DFT results

| compound | space group | method | V/N [A^3/atom] | expt. |
|---|---|---|---|---|
| Nowotny–Juza LiCdN | - | LDA | 11.9 | - |
| PtCu$_{3}$ | Pm-3m | RPBE | 13.4 | - |
| AgAl | P-6m2 | optB88-vdW | 17.4 | AgAl (R-3m): volume 17.18 Å³/atom (diffraction) |
| body-centered cubic columbium | - | PBEsol | 17.5 | volume 18.56 Å³/atom (diffraction) |